At the PBE+U level, rhombohedral MgGd2Co6Ni3 (R3m) shows a lattice constant a of 4.974 Å and a lattice constant c of 23.84 Å.

Experimentally, unstrained BaZrO3 (Pm-3m) has a volume of 14.73 Å³/atom (diffraction). At the AM05 level, cubic BaZrO3 (Pm-3m) ((001)-plane biaxial strain: +3%) shows a volume of 15.4 Å³/atom.

At the HSE06@PBE level, orthorhombic MgCdZn2O4 (Amm2) shows a calculated smallest direct gap of 2.276 eV.

At the DFT (PBEsol) level, tetragonal ordered Sc0.5In0.5N (P4/mmm) shows a volume of 11.9 Å³/atom.

According to DFT-LDA, Ga3AlP3As (Cm) (+3% biaxial strain in the (001) plane, other dimensions held) has a hole mass (harmonic mean over directions) of 0.178 m_e, an energy relative to the unstrained cell of 21.95 meV/atom and a mean in-plane stress, positive in tension of 5.368 GPa.

According to HSEsol, ZrS2 (P-3m1) has a calculated smallest direct gap of 2.234 eV.

According to DFT (PBE), orthorhombic ordered Ta0.75Nb0.25C (Pmm2) has a density of 12.22 g/cm³, a mean distance to the nearest neighbour of 2.273 Å, a lattice constant a of 3.053 Å, a lattice constant b of 5.754 Å, a lattice constant c of 5.290 Å and a mean distance from the C site to its 6 nearest neighbours of 2.275 Å.

At the MACE-MPA-0 (machine-learned potential) level, Hf3Sn3N8 (R-3m) shows an elastic constant C44 of 59.85 GPa, a Poisson's ratio (Hill average) of 0.293, a longitudinal speed of sound in a polycrystal of 5.481 km/s, a transverse speed of sound in a polycrystal of 2.964 km/s and an elastic Debye temperature of 413.4 K.

At the DFT-LDA level, hexagonal TeSbBr (P-6m2) (remark: doubtful: it includes the strain energy of another functional's geometry) shows a formation energy of -0.03 eV/atom.

According to DFT (PBEsol), trigonal ZrSiC2 (P3m1) (P3m1 ordered phase, 12% dissimilar pairs) has a density of 4.524 g/cm³, a mean distance to the nearest neighbour of 1.993 Å, a lattice constant a of 3.307 Å and a lattice constant c of 22.22 Å.

At the DFT (PBE) level, monoclinic Li2Pt7Pd7 (Cm) shows a density of states within about 0.4 eV of the Fermi level of 1.083 states/eV per atom.

At the DFT (PBEsol) level, trigonal Sn7Si5 (P3m1) (uniaxially strained by -1.2% along [11-20]) shows a mean transverse strain of 0.366 %.

According to SevenNet-0 (machine-learned potential), rhombohedral Zn2SnGeO6 (R3) (uniaxially strained by +2% along [0001]) has an energy relative to the unstrained cell of 2.149 meV/atom and a uniaxial stress, positive in tension of 3.087 GPa.

As measured, Mg0.25Zn0.75O (alloy, P63mc) has a band gap of 3.83 eV (film, optical absorption). At the r2SCAN meta-GGA level, orthorhombic ordered Mg0.25Zn0.75O (Pmm2) (uniaxially strained by +0.8% along [100]) shows a calculated smallest direct gap of 1.719 eV.

Measurements on PbSnO3 (Fd-3m) find a volume of 15.39 Å³/atom (diffraction). According to MACE-MPA-0 (machine-learned potential), orthorhombic PbSnO3 (Amm2) has a volume of 14.3 Å³/atom.

According to DFT (PBEsol), tetragonal Sc3InAl3N7 (I4mm) (applied [110]–[001] shear of +2.25%) has a calculated smallest direct gap of 0.285 eV.

At the rSCAN level, monoclinic Fe4CoNi (Pm) shows a magnetic moment of 2.22 μB/atom.

At the r2SCAN meta-GGA level, cubic CsRbPtI6 (F-43m) shows a volume of 41.9 Å³/atom.

According to CHGNet 0.3.0 (machine-learned potential), GeSi3C6 (Cm) (+1.2% biaxial strain in the (010) plane) (remark: doubtful: it relaxed to a cell whose proportions differ from the given one's by over 8%) has a volume of 9.8 Å³/atom.

According to DFT (PBEsol), trigonal GaAl2Sb3 (P3m1) has a density of 4.652 g/cm³, a mean distance to the nearest neighbour of 2.659 Å, a lattice constant a of 4.350 Å, a lattice constant c of 10.65 Å and a mean distance from the Sb site to its 4 nearest neighbours of 2.663 Å.

At the DFT (PBEsol) level, B4N3P (P3m1) shows a density of states within about 0.4 eV of the Fermi level of 0.062 states/eV per atom.

In the lab, VO2 (P42/mnm) shows a density of 4.65 g/cm³ (tetragonal, theoretical density) and a = 4.517, c = 2.872 Å (diffraction). According to DFT (PBEsol), rutile VO2 (P42/mnm) has a density of 4.775 g/cm³, a mean distance to the nearest neighbour of 1.905 Å, a lattice constant a of 4.536 Å, a lattice constant c of 2.804 Å and a mean distance from the V site to its 6 nearest neighbours of 1.909 Å.

According to DFT (PBE), HfAg3 (Pm-3m) has a density of 10.93 g/cm³, a mean distance to the nearest neighbour of 2.999 Å, a lattice constant a of 4.241 Å and a mean distance from the Ag site to its 12 nearest neighbours of 2.999 Å.

At the DFT-LDA level, cubic perovskite CsCdF3 (Pm-3m) (+2% biaxial strain in the (111) plane) shows an energy relative to the unstrained cell of 4.123 meV/atom and a mean in-plane stress, positive in tension of 1.927 GPa.

According to DFT (PBEsol), vacancy-ordered double perovskite Cs2PtI6 (biaxially strained by +2.4% in the (111) plane, cell otherwise fixed) has an electron effective mass of 0.37 m_e.

Experiment gives La2Ti2O7 (P21) a volume of 12.65 Å³/atom (diffraction). According to PET-MAD-S 1.6 (machine-learned potential), La2Ti2O7 (Cmc21) has a volume of 12.6 Å³/atom.

At the DFT (PBE) level, ZrTiN2 (R-3m) shows a lattice constant a of 3.141 Å, a lattice constant c of 15.29 Å, a density of 6.372 g/cm³, a mean distance to the nearest neighbour of 2.194 Å, a shortest distance from Ti to its first shell of neighbours of 2.170 Å and a longest distance from Ti to its first shell of neighbours of 2.170 Å.

At the WC level, hexagonal WN (P-6m2) ((0001)-plane biaxial strain: +2%) shows a density of states within about 0.2 eV of the Fermi level of 0.508 states/eV per atom, a mean Fermi velocity of 6.989 10⁵ m/s and a mean in-plane stress, positive in tension of 12.02 GPa.

According to PET-MAD-S 1.6 (machine-learned potential), monoclinic GeSi2N4 (Pm) ((001)-plane biaxial strain: +0.8%) has a volume of 11.1 Å³/atom.

According to DFT (PBE), ZnCo3C (Pm-3m) has a density of 8.162 g/cm³, a mean distance to the nearest neighbour of 2.017 Å, a lattice constant a of 3.726 Å and a mean distance from the Zn site to its 12 nearest neighbours of 2.634 Å.

Experiment gives unstrained K3NaCr2O8 (P-3m1) a volume of 15.97 Å³/atom (diffraction). According to SevenNet-l3i5 (machine-learned potential), K3NaCr2O8 (P-3m1) (-1% uniaxial strain along [0001]) has a volume of 16.7 Å³/atom.

At the DFT (PBEsol) level, Zr2AlN (P63/mmc) (+2.4% biaxial strain in the (0001) plane) shows a strain normal to the (0001) plane of -1.670 %.